First-principles data

PET-MAD-S 1.6 (machine-learned potential) predicts that ScLiSn in F-43m, no. 216 (remark: without LO-TO splitting) has a maximum zone-center phonon frequency (no LO-TO splitting) of 440 cm^-1. DFT (PBEsol) predicts that NaInS2 in R-3m, no. 166 (fixed NaBiS2 cell) has a calculated energy gap of 1.35 eV. Measurements on unstrained NaInS2 (R-3m) find a band gap of 2.3 eV. DFT (PBEsol) gives MgPbHfTiO6 in F-43m, no. 216 a V/N of 12.6 Å3/atom. SCAN gives MnPtS2 in P-3m1, no. 164 (remark: not the ground state) a magnetic moment per atom of 0.00 μB/atom. GW (G0W0 from PBE) predicts that cubic antiperovskite Ca3SbN (-2% axial strain in the [110] direction) has a calculated energy gap of 0.71 eV. r2SCAN meta-GGA predicts that K2GeF6 in P-3m1, no. 164 (-0.5% axial strain in the [0001] direction) has a V/N of 13.9 Å3/atom. Measurements on unstrained K2GeF6 (P-3m1) find a volume of 14.13 Å³/atom (diffraction). r2SCAN meta-GGA predicts that δ-MoN in P6_3mc, no. 186 (remark: doubtful: it includes the strain energy of another functional's geometry) has a formation enthalpy of -0.53 eV/atom. Measurements on MoN (phase not stated) find a formation enthalpy of -70 kJ/mol, or -0.363 eV/atom. PW91 gives CoFe in R-3m, no. 166 a V/N of 11.4 Å3/atom. In the lab, CoFe (Pm-3m) shows a volume of 11.66 Å³/atom (diffraction).